Simulation summary

V3B4 [Immm] | r²SCAN | average volume per atom 8.4 Å3/atom; vs measured: volume = 8.52 Å³/atom (diffraction)
Ga3AlSbAs3 [Pmm2] | HSE06 (remark: doubtful) | conduction-band effective mass 0.08 mₑ
ordered Mg0.2Zn0.8Se [I-4m2], (001) biaxial strain, ε = -3% | r²SCAN | ε(0) 8.7
BeAu2SnS4 [I-4] | r²SCAN | mass per unit volume 6.475 g cm⁻³ | average nearest-neighbor distance ⟨dNN⟩ 2.256 Å | unit-cell edge length a 5.628 Å | unit cell dimension c 10.53 Å | ⟨dNN⟩ (Au site, 4-fold coordination) 2.513 Å
Ta4Mo3 [I4/mmm] | EAM (force field) | bulk modulus K 213 GPa
AgNi2VS4 [P-42m], -1.2% uniaxial strain along [110] | r²SCAN | average volume per atom 20.6 Å3/atom
Cd4SO3 [P6_3mc] | PBEsol | Debye temperature ΘD from the average sound velocity 203.3 K
Ba4SbBiO [I4mm] | PBEsol | harmonic mean of the directional hole effective masses 0.192 mₑ | G_VRH 19.18 GPa | E_VRH 48.44 GPa | C11 64.05 GPa | C12 22.94 GPa
MoFe2Si [I4/mmm] | PBEsol | average volume per atom 11.7 Å3/atom
Ca2SbI [R-3m] | WC | harmonic mean of the directional hole effective masses 0.470 mₑ
BaAg2SeTe [P3m1] | PET-OMAD-S (machine-learned potential) | average volume per atom 27.7 Å3/atom
InAlSe3 [C2/m], at a pressure of 3 GPa | HSE06+D3(BJ) | calculated smallest valence-to-conduction band gap at the same k-point 1.476 eV
Pt3Ag [Cmmm] | LDA | average volume per atom 15.0 Å3/atom; vs measured: Pt3Ag (Pm-3m): volume = 14.83 Å³/atom (diffraction)
SiC [P3m1], (11-20) biaxial strain, ε = -1.5% | QSGW | calculated smallest valence-to-conduction band gap at the same k-point 4.233 eV; vs measured: unstrained SiC (cubic, F-43m): smallest direct gap = 6.0 eV (300 K)
LaAl [Pm-3m], at the lattice parameters of YAl | r²SCAN | density of electronic states g(E) within roughly 0.2 eV on either side of the Fermi level 0.377 states/eV per atom | average electron speed at the Fermi level 4.471 10⁵ m/s
MoAuZn [P4mm] | HISS+SOC | average volume per atom 15.4 Å3/atom